{"formula": "SbAs₃TeS₅", "sg": "P2₁", "xc": "HSE06", "calculated minimum vertical gap between the valence and conduction bands [eV]": 1.79}
{"formula": "Hg3(BO3)2", "sg": "R-3c", "experiment": "volume 13.55 Å³/atom (293 K, diffraction)", "xc": "PBE0", "cell volume per atom [Å^3/atom]": 15.1}
{"formula": "PdCdCl₄", "sg": "P4̄2₁m", "xc": "r2SCAN with spin-orbit coupling", "valence-band-edge spin splitting calculated with r²SCAN [meV]": 6, "r2SCAN Rashba coefficient α_R at the valence band maximum [eV Å]": 0.10, "r2SCAN share of the spin texture along one axis near the VBM [%]": 50, "overall uniaxial spin fraction at the valence band maximum in r²SCAN [%]": 50, "conduction-band-edge spin splitting calculated with r²SCAN [meV]": 2}
{"formula": "Mn5Si3-type Zr5Si3", "sg": "P63/mcm", "case": "compare: mixture", "xc": "BEEF-vdW against the same mixture", "E(compound) − E(competing-phase mixture) in BEEF-vdW [meV/atom]": 30}
{"formula": "PbCdOCl2", "sg": "C2/m", "xc": "r²SCAN", "enthalpy of formation [eV atom⁻¹]": -1.39}
{"formula": "ytterbium oxychloride", "sg": "P2₁3", "xc": "PBEsol", "non-f band gap (PBEsol, valence from the Hubbard-I limit) [eV]": 5.1}
{"formula": "Ga₂Pd₂VTi", "sg": "P6₃/mmc", "xc": "r²SCAN", "maximum magnetic moment on an individual atom [Bohr magnetons]": 2.14, "spontaneous magnetization [T]": 0.00, "modulus of the electron spin polarization P(E_F) [%]": 0.0, "E(lowest non-FM order) − E(FM) [meV per magnetic atom]": -11}
{"formula": "AuTlS₂", "sg": "C2/m", "xc": "HSE06", "calculated minimum vertical gap between the valence and conduction bands [eV]": 0.64}
{"formula": "Fe₄NdP₁₂", "sg": "Im3̄", "xc": "PBE", "ρ [g/cc]": 5.15, "E_hull (compound itself excluded from the hull) [meV/atom]": -10, "density of states at the Fermi level [per eV per atom]": 0.39}
{"formula": "SnRhMn", "sg": "P4/nmm", "xc": "r²SCAN", "maximum magnetic moment on an individual atom [Bohr magnetons]": 4.06, "spontaneous magnetization [T]": 0.92, "modulus of the electron spin polarization P(E_F) [%]": 8, "E(lowest non-FM order) − E(FM) [meV per magnetic atom]": 19.9}
{"formula": "CsTa(PO4)2", "sg": "C2/m", "xc": "HSE06", "calculated band-gap energy [eV]": 5.11}
{"formula": "VMg₂B₆", "sg": "R3̄m", "xc": "PBE", "ρ [g/cc]": 3.38, "E_hull (compound itself excluded from the hull) [meV/atom]": 78, "E_coh [eV atom⁻¹]": 5.35, "density of states at the Fermi level [per eV per atom]": 0.33}
{"formula": "Pd₂PbO₆", "sg": "P3̄1m", "xc": "the Wannier-Mott model (on r2SCAN's masses and permittivity)", "Wannier-Mott exciton binding energy [eV]": 0.159, "exciton Bohr radius (Wannier-Mott model) [Å]": 5.9}
{"formula": "LiAl(AsO4)F", "sg": "P-1", "xc": "r²SCAN", "ρ [g/cc]": 3.82, "E_hull (compound itself excluded from the hull) [meV/atom]": -30, "E_coh [eV atom⁻¹]": 5.00}
{"formula": "Sr₂C₇O₃F₂", "sg": "Amm2", "xc": "r2SCAN+rVV10", "net magnetic moment μ [Bohr magnetons per atom]": 0.00}
{"formula": "K3WO3F3", "sg": "I4mm", "xc": "r2SCAN+rVV10", "cell volume per atom [Å^3/atom]": 17.5}
{"formula": "FeCr5S8", "sg": "P2/m", "xc": "r²SCAN", "enthalpy of formation [eV atom⁻¹]": -0.96}
{"formula": "BiAgK₂", "sg": "Cmcm", "xc": "derived from HSE06 under pressure (with r2SCAN's cells and pressures)", "absolute value of dE_g/d ln V in HSE06 [eV]": 3.48}
{"formula": "LiGeBO₄", "sg": "I4̄", "xc": "r²SCAN", "calculated band-gap energy [eV]": 5.39}
{"formula": "SiH4", "sg": "I-43m", "xc": "r2SCAN+D3", "ρ [g/cc]": 0.81, "E_hull (compound itself excluded from the hull) [meV/atom]": 6}
{"formula": "iron tetrafluoride", "sg": "I4/m", "xc": "r2SCAN+U", "net magnetic moment μ [Bohr magnetons per atom]": 0.27}
{"formula": "Mo₉P", "sg": "Pmm2", "xc": "PBE", "enthalpy of formation [eV atom⁻¹]": -0.11}
{"formula": "AlCs₃ICl₅", "sg": "F4̄3m", "xc": "PBE", "net magnetic moment μ [Bohr magnetons per atom]": 0.00}
{"formula": "VSrBaO₄", "sg": "I4mm", "xc": "r2SCAN+U", "net magnetic moment μ [Bohr magnetons per atom]": 0.00}
{"formula": "AlPt₂Lu", "sg": "Fm3̄m", "xc": "PBE", "net magnetic moment μ [Bohr magnetons per atom]": 0.00}
{"formula": "Tm₂TeS₂", "sg": "Immm", "xc": "r²SCAN", "remark": "4f moments left out", "net magnetic moment μ [Bohr magnetons per atom]": 0.00}
{"formula": "Bi₄RuI₂", "sg": "I4/m", "xc": "r2SCAN+rVV10", "chain–chain binding energy E_bind [meV/Å]": 352}
{"formula": "Cu₂LiIO₆", "sg": "C2/m", "xc": "r²SCAN", "maximum magnetic moment on an individual atom [Bohr magnetons]": 0.66, "spontaneous magnetization [T]": 0.00, "E(lowest non-FM order) − E(FM) [meV per magnetic atom]": -13.9}
{"formula": "PbCsAs", "sg": "P6₃mc", "xc": "r2SCAN+rVV10", "incompressibility [GPa]": 25}
{"formula": "VNbF₆", "sg": "I4/mmm", "xc": "r2SCAN+U+rVV10", "maximum magnetic moment on an individual atom [Bohr magnetons]": 2.17, "spontaneous magnetization [T]": 0.00, "E(lowest non-FM order) − E(FM) [meV per magnetic atom]": -30}
{"formula": "MnNiTl₂Cl₆", "sg": "P4/mbm", "case": "transition: Néel", "xc": "r2SCAN+U fit to orders, mean field", "MFA antiferromagnetic transition temperature T_N by energy-mapping analysis [K]": 371}
{"formula": "TiN", "sg": "P63/mmc", "experiment": "TiN (B1, Fm-3m): formation enthalpy -336.2 kJ/mol (298 K)", "xc": "r²SCAN", "enthalpy of formation [eV atom⁻¹]": -1.87}